Relaxed structures from a DFT study of BP (F-43m) with O on 1.56% of the P sites (6.7×10²⁰ cm⁻³); periodic array of neutral dopants, at the undoped r2SCAN lattice

They can include metastable forms, forms that only their symmetry keeps from distorting, and reference structures, such as a clean host or a free molecule. Many lattices were held, and may come from another functional.

A doped cell (64 B, 1 O and 63 P atoms, net moment 1 μB), relaxed in r2SCAN on the undoped crystal's lattice:
128
Lattice="0 9.0723 9.0723 9.0723 0 9.0723 9.0723 9.0723 0" pbc="T T T"
B 2.24 2.267 0.026
B 9.059 9.067 0.012
P 3.394 3.396 1.138
P 5.663 5.66 1.126
P 7.917 7.919 1.115
P 1.081 1.118 1.198
B 2.27 0.002 2.27
B 4.536 2.269 2.27
B 2.257 4.525 2.27
B 6.802 4.536 2.266
B 9.059 6.816 2.263
B 9.005 11.273 2.467
P 3.404 1.139 3.407
P 1.141 3.409 3.436
P 5.671 3.404 3.403
P 3.39 5.658 3.403
P 7.935 5.676 3.399
P 5.651 7.919 3.381
P 10.154 8.002 3.386
O 8.193 10.461 3.657
B 4.536 0.002 4.537
B 6.805 2.269 4.537
B 4.542 4.543 4.538
B 9.07 4.54 4.533
B 2.275 6.81 4.538
B 6.799 6.816 4.523
B 11.313 6.83 4.535
B 4.548 9.067 4.523
B 9.005 9.272 4.469
B 7.003 11.273 4.469
B 2.289 2.286 4.554
B 0.017 4.557 4.554
P 7.922 8.002 5.617
P 5.734 10.19 5.617
P 5.671 1.135 5.673
P 3.419 3.414 5.682
P 7.939 3.403 5.671
P 1.146 5.687 5.682
P 5.677 5.68 5.67
P 10.201 5.677 5.665
P 3.412 7.945 5.67
P 12.466 7.942 5.665
P 10.213 10.24 5.677
P 7.972 12.481 5.677
B 4.542 2.27 6.811
B 9.07 2.265 6.808
B 2.277 4.545 6.813
B 6.804 4.537 6.805
B 0.002 6.81 6.811
B 4.541 6.809 6.806
B 9.071 6.83 6.776
B 2.269 9.072 6.805
B 6.806 9.074 6.806
B 11.329 9.074 6.793
B 15.875 9.07 6.804
B 4.562 11.339 6.776
B 9.09 11.358 6.826
B 6.806 13.597 6.793
P 7.935 1.131 7.944
P 5.677 3.402 7.948
P 10.201 3.397 7.945
P 3.409 5.677 7.945
P 7.935 5.671 7.939
P 12.47 5.666 7.934
P 1.134 7.945 7.948
P 5.673 7.942 7.939
P 10.201 7.942 7.93
P 14.735 7.931 7.928
P 3.403 10.203 7.939
P 7.943 10.212 7.94
P 12.462 10.207 7.926
P 5.674 12.469 7.93
P 7.939 14.73 7.926
P 10.219 12.487 7.955
B 13.584 9.065 9.048
B 4.541 4.538 9.077
B 9.071 4.508 9.098
B 2.27 6.809 9.077
B 6.805 6.806 9.074
B 11.329 6.798 9.066
B 4.538 9.073 9.074
B 9.073 9.074 9.072
B 6.806 11.341 9.072
B 11.347 11.342 9.078
B 15.872 11.327 9.085
B 9.074 13.615 9.078
P 5.673 5.671 10.21
P 10.201 5.662 10.21
P 3.403 7.942 10.21
P 7.94 7.939 10.207
P 12.464 7.931 10.199
P 5.671 10.208 10.207
P 10.209 10.208 10.207
P 14.724 10.185 10.188
P 7.94 12.477 10.207
P 12.484 12.474 10.213
P 10.206 14.752 10.213
P 7.922 3.349 10.27
B 15.713 8.909 11.177
B 6.806 4.538 11.342
B 4.538 6.806 11.341
B 9.073 6.804 11.342
B 13.584 6.78 11.334
B 6.806 9.074 11.342
B 11.341 9.07 11.339
B 9.073 11.341 11.341
B 13.621 11.327 11.335
B 11.342 13.61 11.341
P 7.943 5.672 12.48
P 5.671 7.939 12.476
P 10.209 7.939 12.476
P 7.939 10.208 12.476
P 12.48 10.203 12.472
P 14.806 12.422 12.458
P 10.208 12.476 12.475
P 12.475 14.743 12.471
B 6.806 6.804 13.61
B 9.073 9.073 13.609
B 11.344 11.338 13.606
B 13.634 13.581 13.607
P 7.94 7.939 14.745
P 10.208 10.207 14.744
P 12.481 12.469 14.737
P 14.746 14.734 14.737
B 11.337 13.606 15.874
B 13.602 15.87 15.865
B 13.602 13.597 18.138
B 15.87 15.852 18.12
